r2SCAN+U run on V2SiO6 [#14] (remark: the magnetic order is undecided) finished: largest atomic moment = 1.53 μB, magnetisation = 0.22 T, lead of parallel spins over the best other order = 0.0 meV per magnetic atom
HSE06 fit to orders run on BaFe2O4 [#182], transition: Néel finished: mean-field Néel temperature by the fit to orders in HSE06 = 1372 K, Curie-Weiss temperature by the fit to orders in HSE06 = -1414 K, magnon bandwidth by the fit to orders in HSE06 = 141 meV, magnon speed by the fit to orders in HSE06 = 45.3 km/s
an optimally tuned hybrid (PBE-based) run on K3Ag5F16 [P422] finished: tuned share of exact exchange at short range = 38.7 %, spread of the Wannier function that it's tuned on = 0.89 Å²
PBEsol against the same mixture relaxed again run on Ti13Mn5Cu6O4 [#166], compare: mixture finished: energy in PBEsol above the mixture of its competing phases = -33 meV per atom
r2SCAN+U run on KFeO2 [I-42d] finished: shear modulus = 23 GPa, Young's modulus = 61 GPa
r2SCAN run on FeB-type YPt finished: shear modulus = 35 GPa, Young's modulus = 96 GPa
r2SCAN+rVV10 run on Cu2Sn3SiN4 [#143] finished: density = 6.79 g/cm³, energy above competing phases = 100 meV/atom, cohesive energy = 4.50 eV/atom
r2SCAN run on Sc2Ir5AlB2 [Pmmm] finished: bulk modulus = 232 GPa
r2SCAN+rVV10 run on Tl2Re3Cl18 [#1], (-332)-oriented surface (remark: may be polar) finished: surface energy = 0.20 J/m²
r2SCAN run on zavaritskite (BiOF) [P4/nmm] finished: volume = 14.5 Å³ per atom [lab value: volume 14.66 Å³/atom (diffraction)]
r2SCAN run on Zn2Ga2O5 [#36] finished: theoretical band gap = 1.98 eV
derived from r2SCAN and from AFQMC on cohesion (with the RPA's size correction) run on CaTiN2 [#59] finished: cohesive energy per volume by AFQMC = 0.413 eV/Å³
r2SCAN run on K2Na2VMo3O12 [#99], NSP calculation finished: density = 4.73 g/cm³, cohesive energy = 5.24 eV/atom, states at Fermi level = 0.20 per eV per atom
r2SCAN+U run on FeVO3 [#33] finished: shear modulus = 61 GPa, Young's modulus = 166 GPa
r2SCAN run on HfMnZn2 [P21/m] finished: net magnetic moment = 0.00 μB per atom
r2SCAN run on MnCoGe2 [#11] finished: formation energy = -0.12 eV per atom
r2SCAN run on BaBi2O5 [#63], (001)-oriented surface (remark: perhaps lowered by a distortion) finished: surface energy = 0.42 J/m²
r2SCAN+U run on BaLaMnF7 [P21/c] finished: volume = 14.8 Å³ per atom
r2SCAN run on Y4GaN5 [#10] finished: density = 5.78 g/cm³, energy above competing phases = 118 meV/atom, cohesive energy = 5.91 eV/atom
r2SCAN+U+rVV10 run on FeNb2O7 [#2] finished: net magnetic moment = 0.00 μB per atom
r2SCAN run on CuAlS2 [#26] finished: bulk modulus = 88 GPa [lab value: CuAlS2 (chalcopyrite, I-42d): bulk modulus 94 GPa]
PBEsol+DMFT at 300 K with J = 0.44 eV and a fixed double counting, paramagnetic run on ScCoPdIn [P4/nmm], j: 0.44, double counting: fixed, bands: pbesol, kelvin: 300 finished: paramagnet's gap by DMFT = 0.0 eV, mass enhancement by DMFT = 1.57, electronic heat capacity coefficient γ by DMFT, per formula unit = 16.7 mJ/(mol K²), paramagnet's largest lasting local moment along one axis by DMFT = 0.28 μB, largest instantaneous local moment along one axis by DMFT = 1.37 μB
r2SCAN run on Nb8C [#164] finished: volume = 17.0 Å³ per atom
r2SCAN run on Cu2MoO3 [#1] finished: density = 5.78 g/cm³, energy above competing phases = 41 meV/atom, cohesive energy = 5.00 eV/atom, states at Fermi level = 0.16 per eV per atom